FeCu4Al5 (P4/mmm) | r2SCAN | Drude plasma frequency: 5.03 eV | square root of the mean-square Fermi velocity: 8.01 ×10⁵ m/s | resistivity–mean free path product (ρλ): 17.1 ×10⁻¹⁶ Ω m² | minimum plasma energy ħω_p: 2.78 eV | Drude plasma energy (maximum over directions): 5.83 eV | resistivity × MFP along the best axis: 13.3 ×10⁻¹⁶ Ω m²
Ho2Ni3Si5 (Ibam) | r2SCAN | single-crystal elastic constant C11: 244 GPa | single-crystal elastic constant C12: 115 GPa | single-crystal elastic constant C13: 97.8 GPa | single-crystal elastic constant C22: 242 GPa | single-crystal elastic constant C23: 92.0 GPa | single-crystal elastic constant C33: 232 GPa
Ag1 Lu2 Os1 (Fm-3m, no. 225) | r2SCAN | density of states at the Fermi level: 0.52 per eV per atom
O6 Sc1 V2 Zr1 (P1, no. 1) | r²SCAN+U | O 2p electron count per atom (filled states): 5.0 | O 2p-band center vs. VBM (occupied states): -4.91 eV
In5 Sb1 (Cmmm, no. 65) | r2SCAN | volume-normalized absorption cross section of a small nanosphere in water (400–700 nm): 5.6 μm²/μm³ | volume-normalized absorption cross section of a small nanosphere in water (700–1350 nm): 1.5 μm²/μm³
As4 Hf2 Ni1 Pd3 Zr1 (Pm, no. 6) | r2SCAN | Ni quadrupolar coupling magnitude: 4.99 MHz | highest-frequency Ni NQR line: 2.50 MHz
HgRuBr2F4 (C2/m) | r²SCAN+rVV10 shifted to the HSE06 gap | refractive index at 589 nm for light polarized along b: 1.95 | c-axis refractive index at 589 nm: 2.14 | refractive index n at 589 nm for polarisation normal to (100): 2.48
Bi2 Br1 I1 O2 (P4mm, no. 99) | r2SCAN | r2SCAN E<sub>g</sub> w/o SOC: 1.89 eV; vs experimental value: Bi2 Br1 I1 O2 (alloy, P4/nmm): band gap 1.86 eV (optical absorption edge)
Na2 O13 W4 (P-1, no. 2) | r2SCAN | energy above the convex hull: 0.0 meV per atom | cohesive energy (E<sub>coh</sub>): 6.07 eV/atom | crystallographic density D<sub>x</sub>: 6.27 g/cm3 | ΔE<sub>f</sub> with SOC: -2.321 eV/atom; vs experimental value: formation enthalpy -4311 kJ/mol, or -2.352 eV/atom
Ba1 Ge1 O5 Sn1 (C2/c, no. 15) | r²SCAN shifted to the HSE06 gap | n(0): 1.84 | ion-clamped dielectric constant: 3.39 | refractive index at a wavelength of 589 nm: 1.87 | Δn(λ → ∞): 0.041 | birefringence value (Δn) at λ = 589 nm: 0.042 | ν<sub>d</sub>: 40
As1 Se1 Si1 (Pnna, no. 52) | r²SCAN+rVV10 shifted to the HSE06 gap | index of refraction along a at a wavelength of 589 nm: 3.13 | refractive index at 589 nm for light polarized along b: 3.16 | c-axis refractive index at 589 nm: 2.87
Bi2 I2 Se1 Te1 (Pm, no. 6) | r²SCAN shifted to the HSE06 gap with spin–orbit coupling | calculated absorption onset relative to the band gap: 0.20 eV | energy at which direct absorption first reaches 10 per micrometre: 1.41 eV | coefficient of direct absorption for 589 nm light: 22 per μm | limiting efficiency of a 0.5-micrometre-thick solar cell based on the direct absorption spectrum: 24.4 %
Am2 Co1 Ra1 S5 (I4/mcm, no. 140) | r2SCAN | Co spin moment magnitude (with SOC): 2.29 μ_B | Am spin moment magnitude (with SOC): 5.70 μ_B | S spin moment magnitude (with SOC): 0.15 μ_B | net spin moment with SOC: 8.70 μB per formula unit
Al4 Co1 Pd1 Y2 (Amm2, no. 38) | r2SCAN | bare intraband plasma frequency ħω_p: 3.65 eV | unscreened plasma energy (minimum over polarisation directions): 2.85 eV | lowest-energy plasmon: 15.03 eV | plasmonic figure of merit −ε′/ε″ at 633 nm: 0.09 | α<sub>s</sub> (opaque sample): 44 % | visible light transmission (VLT) through a 10 nm film: 26 %
TmCo4B (P6/mmm) | r2SCAN | Drude plasma frequency: 3.40 eV | square root of the mean-square Fermi velocity: 3.06 ×10⁵ m/s | resistivity–mean free path product (ρλ): 15.6 ×10⁻¹⁶ Ω m² | minimum plasma energy ħω_p: 2.95 eV | Drude plasma energy (maximum over directions): 4.16 eV | resistivity × MFP along the best axis: 13.9 ×10⁻¹⁶ Ω m²
Cu1 Hf4 Si3 (Pmm2, no. 25) | r2SCAN | product of resistivity and electron mean free path along the least favourable axis: 30.8 ×10⁻¹⁶ Ω m²